1. Li3SbO4 in I4/mmm: PET-OMAD-S (machine-learned potential) volume 9.2 Å³/atom; vs experiment: Li3SbO4 (P2/c): volume = 9.49 Å³/atom (293 K, diffraction)
2. cubic calcium titanium trioxide: PBE Poisson's ratio (Hill average) 0.248, longitudinal speed of sound in a polycrystal 9.096 km/s, transverse speed of sound in a polycrystal 5.263 km/s, elastic Debye temperature 765.2 K; vs experiment: CaTiO3 (Pnma): Debye temperature = 750 K (calorimetric, from low-temperature heat capacity); CaTiO3 (orthorhombic, Pnma): longitudinal speed of sound = 8.84 km/s (polycrystal), transverse speed of sound = 5.07 km/s (polycrystal); CaTiO3 (perovskite, Pnma): Poisson's ratio = 0.25
3. GaSc4N5 in I4/m: PET-MAD-S 1.6 (machine-learned potential) lowest optical phonon at the zone centre (negative if imaginary) 71.64 cm⁻¹
4. TiW in #221: PBEsol volume 15.5 Å³/atom
5. Si9C in #8, cell parameters taken from Ge9C: PBEsol mean distance to the nearest neighbour 2.262 Å, mean distance from the Si site to its first shell of neighbours 2.387 Å
6. Co2TeS2O8 in #15: r2SCAN largest spin moment on one atom 2.690 μB
7. ordered W0.5Mo0.5C in #194, under biaxial strain of +1.5% in the (0001) plane, other dimensions fixed: PET-OMat-S (machine-learned potential) energy relative to the unstrained cell 11.56 meV/atom, mean in-plane stress, positive in tension 11.31 GPa
8. SrZrCo4Ge4 in #12, under biaxial strain of +2.25% in the (010) plane, other dimensions fixed: SevenNet-l3i5 (machine-learned potential) energy relative to the unstrained cell 13.09 meV/atom, mean in-plane stress, positive in tension 5.540 GPa
9. ilmenite zinc tin trioxide: PET-OMat-S (machine-learned potential) elastic constant C44 19.26 GPa
10. WZ indium monophosphide: r2SCAN (remark: doubtful: it includes the strain energy of another functional's geometry) energy of formation -0.38 eV/atom; vs experiment: InP (F-43m): formation enthalpy = -88.7 kJ/mol (298 K)
11. AuCu5Sn6 in C2/m: TPSS volume 19.4 Å³/atom
12. wurtzite Si0.5Ge0.5 in #186: r2SCAN computed band gap 0.66 eV; vs experiment: Si0.5Ge0.5 (alloy, amorphous): optical gap = 1.45 eV (film, hydrogenated a-Si,Ge:H, about 50 at.% Ge, glow discharge, Tauc plot)
13. ordered Ga0.25Al0.75As in #38: PBEsol longest distance from As to its first shell of neighbours 2.460 Å
14. phenacite-type trigermanium tetranitride, -1.2% isotropic strain within the (0001) plane: PW91 mean electron mass 0.25 m_e
15. Sc5N3P2 in #166: LAK (remark: doubtful: it includes the strain energy of another functional's geometry) energy of formation -1.65 eV/atom
16. Ge2Si4C in #8, -2% isotropic strain within the (010) plane: LDA (remark: doubtful) energy relative to the unstrained cell 10.71 meV/atom
17. Sr3O2Se in #139: PBEsol lowest optical phonon at the zone centre (negative if imaginary) -103.9 cm⁻¹
18. VNbO4 in #4: PBEsol+U mean electron mass 2.15 m_e
19. Li2TaNbO6 in #146: PBE volume 10.8 Å³/atom
20. Ta2O5 in Pmm2, +3% biaxial strain in the (001) plane: HSE06@PBE computed band gap 3.64 eV; vs experiment: unstrained Ta2O5 (orthorhombic): band gap = 4.1 eV
21. zincblende copper monochloride in #216, -1.5% isotropic strain within the (110) plane: HSE06 computed band gap 2.34 eV; vs experiment: unstrained CuCl (F-43m): band gap = 3.5 eV (direct, approximate)
22. zirconium nitride bromide, atomically thin sheet: HSE06 computed band gap 2.89 eV
23. alpha-molybdic anhydride in #62: r2SCAN+rVV10 (remark: doubtful: it includes the strain energy of another functional's geometry) energy relative to the P21/m structure -0.05 meV/atom
24. ordered SnS0.5Se0.5 in #11: PBEsol energy relative to the Pmn21 order -0.021 meV/atom
25. MnCoAlSi in #216, under uniaxial strain of -0.75% in the [111] direction: PET-OMat-S (machine-learned potential) energy relative to the unstrained cell 0.549 meV/atom, uniaxial stress, positive in tension -2.136 GPa
26. M'-YTaO4 in P2/c, +0.8% uniaxial strain along [100]: PBE mean electron mass 1.82 m_e
27. iron tribromide in #148, -1.2% isotropic strain within the (0001) plane: rVV10 lattice constant a 6.402 Å, lattice constant c 17.97 Å, density 4.616 g/cm³, mean distance to the nearest neighbour 2.483 Å, shortest distance from Fe to its first shell of neighbours 2.483 Å, longest distance from Fe to its first shell of neighbours 2.649 Å; vs experiment: unstrained FeBr3 (hexagonal, R-3): density = 4.5 g/cm³; unstrained FeBr3 (α-TiCl3 type, R-3): a = 6.42, c = 18.4 Å (X-ray diffraction)
28. ordered AlSe0.5S0.5, atomically thin sheet, cell parameters taken from Ga2SeS: PBEsol (remark: doubtful) electron affinity 4.05 eV
29. SnGe4Si7 in #8, under uniaxial strain of +2.25% in the [010] direction: r2SCAN longest distance from Si to its first shell of neighbours 2.542 Å, mean transverse strain -0.440 %
30. Pd2AuHg in #225: r2SCAN volume 17.0 Å³/atom
31. K4NiV2O6 in #12: PBE+U largest spin moment on one atom 1.730 μB
32. TiWO5 in #31, +0.5% isotropic strain within the (010) plane: PET-OMat-S (machine-learned potential) energy relative to the unstrained cell 0.914 meV/atom, mean in-plane stress, positive in tension 2.107 GPa